rock salt lanthanum arsenide was studied in MACE-MPA-0 (machine-learned potential), where its aggregate compressional wave velocity V_P equals 4.474 km/s, its polycrystalline transverse sound velocity equals 2.682 km/s and its Debye temperature (elastic) equals 284.8 K.
InCu7O4 (P2/m) was studied in PBE, where its heat of formation equals -0.43 eV/atom.
Within LDA, WHfS2Te2 (No. 187) is found to have a DOS within ~0.2 eV of E_F of 0.458 states/eV per atom.
H4NF (No. 186) (+1% biaxial strain parallel to (0001)) was studied in r2SCAN, where its lowest Γ-point phonon frequency excluding acoustic modes (imaginary reported as negative) equals 57.59 1/cm, its one-third of the trace of the high-frequency dielectric tensor equals 1.738, its direction-averaged n(0) equals 1.318 and its n_e − n_o equals 0.001. When unstrained H4NF (solid, P63mc) is measured, the refractive index is 1.312 (extrapolated to infinite wavelength).
Ba2BiTaO6 (R-3) (+1.6% biaxial strain in the (0001) plane) was studied in r2SCAN, where its calculated E_g^dir equals 2.877 eV. Experimentally, Ba2BiTaO6 (R-3) has a band gap of 3.2 eV (film, 40 nm, optical absorption).
TaW2Co8Ni (Pmm2) was studied in PBEsol, where its magnetization M equals 0.00 μ_B/atom.
Within PBEsol, LaAgV2O6 (No. 123) is found to have a DOS within ~0.2 eV of E_F of 0.332 states/eV per atom, a spin polarization near E_F of 32.90 % and a highest spin moment of any atom of 0.770 μB.
Within PBE, Li2NbSbO6 (R-3) is found to have a cell volume per atom of 10.8 Å³/atom.